DFT results

At the r2SCAN level, CoFe4V [P4/mmm, no. 123] shows a V/N of 11.8 Å3/atom.
According to revTPSS, ZrTa2C3 [Immm] has a V/N of 11.6 Å3/atom.
At the r2SCAN level, LaAsSe3 [Pna21, no. 33] shows a V/N of 27.0 Å3/atom.
At the r2SCAN level, chalcopyrite ZnSiAs2 shows a V/N of 21.5 Å3/atom.
At the r2SCAN level, ordered PbTe0.5S0.5 [R-3m, no. 166] shows a V/N of 30.5 Å3/atom.
According to r2SCAN, AlCo2 [P-3m1, no. 164] has a V/N of 11.5 Å3/atom.
According to r2SCAN, Al2TeS2 [I41md] has a V/N of 25.8 Å3/atom.
According to r2SCAN, W2Si [Fddd, no. 70] has a V/N of 14.4 Å3/atom.
At the r2SCAN level, olivine-type GaYCaO4 shows a V/N of 14.1 Å3/atom.
According to HSEsol, Pb2Rb2O3 [I213, no. 199] has a V/N of 23.2 Å3/atom.
At the r2SCAN+U level, Mo9O26 [P2/c, no. 13] shows a V/N of 14.3 Å3/atom. As measured, it has a volume of 13.86 Å³/atom (diffraction).
According to r2SCAN, Ga2Fe4Tc2C [P4/mmm, no. 123] has a V/N of 12.4 Å3/atom.
According to r2SCAN+rVV10, davidlloydite (Zn3(AsO4)2·4H2O) has a V/N of 9.5 Å3/atom.
According to r2SCAN, LiP [P21/c] has a V/N of 15.7 Å3/atom. As measured, LiP (P21/c) has a volume of 15.58 Å³/atom (diffraction).
At the r2SCAN level, NiBaH3 [P63/mmc, no. 194] shows a V/N of 12.6 Å3/atom.
At the r2SCAN+U level, Lu2Mn2O7 [Fd-3m] shows a V/N of 10.7 Å3/atom.
At the r2SCAN+U level, MnMg2F6 [P-31m, no. 162] shows a V/N of 11.5 Å3/atom.
At the r2SCAN level, Al4FeDy [P21/m, no. 11] shows a V/N of 17.3 Å3/atom.
According to r2SCAN+rVV10, Sb4Se3SI4 [Pm, no. 6] has a V/N of 31.6 Å3/atom.
According to r2SCAN, Hf2N [P42/mnm] has a V/N of 15.4 Å3/atom.
According to r2SCAN, BeB2C2 [Pmmn] has a V/N of 7.8 Å3/atom.
According to r2SCAN, LiAsTeO6 [R3, no. 146] has a V/N of 9.9 Å3/atom.
At the r2SCAN level, NiErSi [Pnma, no. 62] shows a V/N of 16.4 Å3/atom.
According to r2SCAN, GaMn6ZrGe5 [P-6m2, no. 187] has a V/N of 14.2 Å3/atom.
According to r2SCAN, tetragonal spinel Rh2CuO4 has a V/N of 10.9 Å3/atom. Experimentally, it has a volume of 10.76 Å³/atom (295 K, diffraction).
According to r2SCAN+rVV10, BeZn4S5 [I-4, no. 82] has a V/N of 18.2 Å3/atom.
At the r2SCAN level, Sr4Mo3O10 [I4/mmm] shows a V/N of 13.3 Å3/atom.
At the r2SCAN level, B2 MgLa shows a V/N of 31.5 Å3/atom. In experiments on MgLa (Pm-3m), the volume is 31.29 Å³/atom (diffraction).
At the r2SCAN level, Sn2CuY [Cmcm, no. 63] shows a V/N of 22.8 Å3/atom.
At the r2SCAN level, Ba3N2 [R-3c, no. 167] shows a V/N of 26.5 Å3/atom.
At the r2SCAN level, K2P2S6 [Immm, no. 71] shows a V/N of 26.5 Å3/atom.
At the r2SCAN level, AlCo2Y2 [Immm, no. 71] (spin polarisation off) shows a V/N of 18.3 Å3/atom.